Task: estimate the PBEsol+DMFT at 600 K with a fixed double counting result for Ti2N2S (space group No. 194) (double counting: fixed, bands: pbesol, kelvin: 600).
Answer: magnetic ions' share of the states at the poorer edge of the gap by DMFT, taken as 0 if there is no gap or a wide band sets it 0.00 %

Task: estimate the PBEsol+DMFT at 600 K with a fixed double counting, paramagnetic result for NiPd (space group P4/mmm).
Answer: paramagnet's gap by DMFT 0.0 eV, mass enhancement by DMFT 2.10, electronic heat capacity coefficient γ by DMFT, per formula unit 27.8 mJ/(mol K²), largest instantaneous local moment along one axis by DMFT 1.07 μB and paramagnet's largest lasting local moment along one axis by DMFT 0.50 μB

Q: What does DFT (r2SCAN) give for Zn3(PO4)2 (space group No. 14)?
A: The volume is 11.2 Å³/atom.
As measured, Zn3(PO4)2 (C2/c) has a volume of 12.80 Å³/atom (diffraction).

Q: What does DFT (r2SCAN) give for Sc4PtSi4 (space group No. 12) (remark: the magnetic order is undecided)?
A: The largest atomic moment is 0.07 μB, the magnetisation is 0.02 T, the size of the spin polarisation at Fermi level is 6 % and the lead of parallel spins over the best other order is 2 meV per magnetic atom.

Q: What does G0W0 from r2SCAN give for tetragonal BaTiO3?
A: The computed excess of the least direct gap over the band gap by G0W0, before the exciton is 0.49 eV.

Q: What does DFT (r2SCAN) give for SrCrSnAs2 (space group No. 107)?
A: The volume is 23.8 Å³/atom.

Task: estimate the derived from VASP (r2SCAN) and from the RPA on formation and cohesion (on r2SCAN's orbitals) result for monoclinic ScOF (space group P21/c).
Answer: excess of the RPA's formation energy over the functional's 0.06 eV per atom

Q: What does r2SCAN+U give for BaCu2O3 (space group No. 62)?
A: The bulk modulus is 75 GPa.